Simulation summary

CuAu-I ordered InGaAs2 (P-4m2, No. 115), biaxial ε∥ = +1%, (001) plane / PBEsol / atomic volume: 26 Å^3/atom
tetragonal Nb3Ta3CN5 (P4mm, No. 99) / PET-OMat-S (machine-learned potential) / atomic volume: 11 Å^3/atom
orthorhombic SnTi2Ba3O9 (Amm2, No. 38), +2.4% [001] uniaxial strain / PBE / atomic volume: 14 Å^3/atom
wurtzite CdTe, biaxial ε∥ = +1%, (0001) plane / SevenNet-0 (machine-learned potential) / atomic volume: 37 Å^3/atom; vs lab value: unstrained CdTe (F-43m): volume = 34.01 Å³/atom (diffraction)
rhombohedral GaAs (R-3m, No. 166) / PBEsol / atomic volume: 23 Å^3/atom; vs lab value: GaAs (F-43m): volume = 22.59 Å³/atom (diffraction)
TiTaSi4 (Pmma) / SevenNet-0 (machine-learned potential) / atomic volume: 15 Å^3/atom
orthorhombic Li8S (Immm, No. 71) / PBEsol / atomic volume: 21 Å^3/atom
tetragonal TiZrBa2O6 (P4/mmm, No. 123), P = 4 GPa / rigid-ion Morse (force field) / atomic volume: 14 Å^3/atom
rhombohedral Rh2ScY4Mg (R-3m, No. 166) / PBE / atomic volume: 23 Å^3/atom
trigonal Ni2MgO3 (P-3m1, No. 164), biaxial ε∥ = -3%, (0001) plane / PBEsol / atomic volume: 9 Å^3/atom
tetragonal Pb3CGe2 (I-4m2, No. 119) / vdW-DF-cx / atomic volume: 28 Å^3/atom
C15 Pd2Ca (Fd-3m, No. 227) / PBE / atomic volume: 19 Å^3/atom
HfTiSi2O8 (Pm), -3% biaxial strain in the (001) plane / PBE / atomic volume: 10 Å^3/atom
In2Ga2SSe3 (P3m1), -2% uniaxial strain along [11-20] / PBEsol+D3 / atomic volume: 25 Å^3/atom
tetragonal VHfO4 (P-421m, No. 113) / PBE / atomic volume: 11 Å^3/atom
orthorhombic Sn2TiZr (Pmn21, No. 31), biaxial ε∥ = -2.25%, (010) plane / PBEsol / atomic volume: 21 Å^3/atom
face-centered cubic W / r2SCAN / atomic volume: 16 Å^3/atom; vs lab value: W (Im-3m): volume = 15.85 Å³/atom (diffraction)
trigonal Hg2Cd4SSe5 (P3m1, No. 156) / PET-OMAD-S (machine-learned potential) / atomic volume: 28 Å^3/atom
cubic Ru2CrLi (Fm-3m, No. 225), biaxial ε∥ = -1%, (001) plane / PET-MAD-S 1.6 (machine-learned potential) / atomic volume: 12 Å^3/atom
trigonal AlCoCu2 (P-3m1, No. 164), -0.75% [0001] uniaxial strain / EAM (force field) / atomic volume: 13 Å^3/atom
rhombohedral ZnCdTe2 (R3m, No. 160) / PBE+D3 / atomic volume: 32 Å^3/atom
tetragonal Co8PdMg3 (P-4m2, No. 115) / SevenNet-l3i5 (machine-learned potential) / atomic volume: 13 Å^3/atom
Pt4Pd3NiSi8 (Pm), +2% biaxial strain in the (001) plane / r2SCAN / atomic volume: 15 Å^3/atom
SrLaFe3O7 (Cmm2) / PBE+U / atomic volume: 15 Å^3/atom
trigonal YLuO3 (P3m1, No. 156), +1% [11-20] uniaxial strain / PET-OMat-S (machine-learned potential) / atomic volume: 13 Å^3/atom
trigonal C3Si (P3m1, No. 156) / PBEsol / atomic volume: 8 Å^3/atom
hexagonal Rh (P63/mmc, No. 194) / AM05 / atomic volume: 14 Å^3/atom; vs lab value: Rh (Fm-3m): volume = 13.75 Å³/atom (diffraction)
MnFeCo3Ni3 (P-4m2), -1% biaxial strain in the (001) plane / MEAM (force field) / atomic volume: 11 Å^3/atom
cubic NaI (Fm-3m, No. 225) / r2SCAN / atomic volume: 33 Å^3/atom; vs lab value: volume = 33.90 Å³/atom (diffraction)
cubic TiSrO3 (Pm-3m, No. 221), -1.2% [111] uniaxial strain / PET-OMat-S (machine-learned potential) / atomic volume: 12 Å^3/atom; vs lab value: unstrained TiSrO3 (Pm-3m): volume = 11.85 Å³/atom (diffraction)
cubic ZnTlY3P4 (P-43m, No. 215), biaxial ε∥ = -1.6%, (001) plane / PBE / atomic volume: 30 Å^3/atom
L10 PdFe (P4/mmm, No. 123), alternating spin-up and spin-down (100) planes / PBEsol / atomic volume: 13 Å^3/atom